DFT results

According to PBE+D3(BJ), MgSn2O3 in P21/m (-1.2% uniaxial strain along [010]) has an energy difference ΔE with respect to the unstrained lattice of 0.335 meV/atom and a longitudinal stress in uniaxial tension (+) or compression (−) of -0.531 GPa. At the DFT-PBEsol level, Mn2Fe2Co in Cm shows a distance from iron to the closest atom in its first coordination shell of 2.412 Å and a maximum distance from Fe to its first-shell neighbors of 2.455 Å. At the PBE+D3(BJ) level, HfSn3S8 in C2/m (+1% biaxial strain in the (100) plane) shows a volume per atom of 23 Å³ per atom. At the DFT-PBE level, MgZrO3 in I4/mcm shows an electron effective mass m* of 0.33 m₀. According to DFT (LDA), SnSSe in P3m1 has a density of states within about 0.4 eV of the Fermi energy of 0.418 states/eV per atom. At the DFT (r2SCAN) level, MgW2 in Fd-3m shows a density of states within about 0.2 eV of the Fermi energy of 0.951 states/eV per atom, a GH of 67.54 GPa, a VRH Young's modulus of 179.3 GPa, an elastic constant C11 of 239.2 GPa, an elastic constant C12 of 140.6 GPa and an elastic constant C44 of 83.39 GPa. At the DFT-PBE level, SrAl2HfO6 in Imm2 shows a volume per atom of 11 Å³ per atom. At the SevenNet-0 (machine-learned potential) level, ordered In0.5Al1.5O3 in Cm (-1% biaxial strain in the (001) plane) shows a volume per atom of 11 Å³ per atom. According to PET-OMat-S (machine-learned potential), ZrNiSi2 in Pmn21 (-1.5% uniaxial strain along [001]) has an energy difference ΔE with respect to the unstrained lattice of 1.322 meV/atom and a longitudinal stress in uniaxial tension (+) or compression (−) of -1.925 GPa. According to hybrid DFT (HSE06), GaAl3N4 in P3m1 has a theoretical direct gap Eg,dir of 4.509 eV. Experimentally, Al0.75Ga0.25N (alloy, wurtzite, P63mc) has a band gap of 5.25 eV (film, 300 K, deep-UV photoluminescence). At the DFT (LDA) level, zinc-blende ZnSe in F-43m shows a lattice parameter along the a axis of 5.565 Å, a mass density of 5.564 g/cm^3 and a nearest-neighbor distance averaged over all atoms of 2.410 Å. As measured, ZnSe (F-43m) has a = 5.67 Å (cubic) and a density of 5.26 g/cm³ (theoretical density). According to MACE-MPA-0+D3(BJ) (machine-learned potential), CSiO4 in Imm2 (remark: without LO-TO splitting) has a highest-frequency Γ mode without LO–TO splitting of 1240 cm-1. At the r2SCAN+rVV10 level, Ge2Ga2Te5 in P-3m1 (+2.4% biaxial strain in the (0001) plane) (remark: doubtful) shows an energy difference ΔE with respect to the unstrained lattice of 8.672 meV/atom. According to DFT-PBEsol, zinc-blende GaSb in F-43m (+1.6% uniaxial strain along [001]) has a mass density of 5.533 g/cm^3, a nearest-neighbor distance averaged over all atoms of 2.653 Å, a distance from gallium to the closest atom in its first coordination shell of 2.653 Å, a maximum distance from Ga to its first-shell neighbors of 2.653 Å and an average transverse strain of -0.439 %. In the lab, unstrained GaSb (F-43m) shows a density of 5.619 g/cm³ (single crystal, 293 K). According to DFT-PBEsol, Li9P2N in R-3m (+3% biaxial strain in the (10-10) plane) has an electron effective mass m* of 0.39 m₀. At the DFT-PBEsol level, La2YScO6 in P3m1 shows an electron effective mass m* of 1.27 m₀. According to DFT-PBE, 19H-SiC in P3m1 (+2.4% biaxial strain in the (0001) plane, other dimensions held) has a hole eff. mass (directional harmonic avg.) of 0.525 m₀, an energy difference ΔE with respect to the unstrained lattice of 20.87 meV/atom and a half-trace of the in-plane stress tensor (compression negative) of 12.68 GPa. Experimentally, unstrained SiC (α, P63mc) has a hole mass of 1 m_e (weighted average). According to PET-OMAD-S (machine-learned potential), Si3C5 in P-43m has a Vickers hardness (empirical model) of 34.75 GPa, a longitudinal sound velocity vl (polycrystalline) of 12.82 km s⁻¹, a polycrystalline shear wave velocity of 8.373 km s⁻¹ and a Debye temperature ΘD from the average sound velocity of 1307 K. At the optB88-vdW level, Sr2HfZrO6 in Pmm2 (at 6 GPa) (remark: doubtful) shows a volume per atom of 14 Å³ per atom. According to DFT (LDA), GaAl2PAs2 in Imm2 (on the lattice of InAl2PAs2) has a hole eff. mass (directional harmonic avg.) of 0.193 m₀. According to DFT-PBEsol, a sheet of TiSnS2Se2 (on the lattice of HfSnS2Se2) has a nearest-neighbor distance averaged over all atoms of 2.513 Å, a thickness between the outermost atoms of 3.102 Å and a ⟨dNN⟩ (Ti site, 6-fold coordination) of 2.537 Å. According to WC, Re3Cr3Pt2 in Amm2 (remark: doubtful: it includes the strain energy of another functional's geometry) has an E_form of -0.1 eV/atom. At the DFT-PBEsol level, HfGeSi2O8 in Imm2 shows an electron effective mass m* of 0.37 m₀. According to MACE-MPA-0 (machine-learned potential), CeOSe in F-43m has a lowest ω_opt(Γ) (< 0 if imaginary) of -136.5 cm-1. At the DFT (LDA) level, Ti5SnN6 in C2/m (+4.5% biaxial strain in the (001) plane, other dimensions held) shows a density of states within about 0.4 eV of the Fermi energy of 0.533 states/eV per atom. According to DFT (LDA), Ga2InN3 in P-3m1 has a theoretical bandgap of 0.4 eV. According to HSE06@PBE, ZnGeO2 in Cm has a theoretical direct gap Eg,dir of 3.238 eV. At the DFT-PBE level, LuCr4Al8 in I4/mmm (at 4 GPa) shows a density of states within about 0.4 eV of the Fermi energy of 0.732 states/eV per atom. At the DFT-PBEsol level, TaMoCo6 in P-6m2 shows a volume per atom of 11 Å³ per atom. At the LAK level, NaZnBO3 in C2/c shows a hole eff. mass (directional harmonic avg.) of 1.407 m₀. According to DFT-PBEsol, GdScO3 in Pnma (+1.6% uniaxial strain along [010]) has a lattice parameter along the a axis of 5.702 Å, a lattice parameter b of 8.035 Å, a unit-cell parameter c of 5.429 Å, a mass density of 6.681 g/cm^3, a nearest-neighbor distance averaged over all atoms of 2.123 Å and a distance from gadolinium to the closest atom in its first coordination shell of 2.252 Å. Experimentally, GdScO3 (orthorhombic perovskite, Pnma) has a = 5.745, b = 7.931, c = 5.481 Å (Pnma setting, powder X-ray diffraction, on the paper's own axes). Experimentally, unstrained GdScO3 (perovskite, Pnma) has a density of 6.638 g/cm³ (from unit-cell volume). According to HSE06+D3(BJ), KInTe2 in I4/mcm has a theoretical bandgap of 1.8 eV.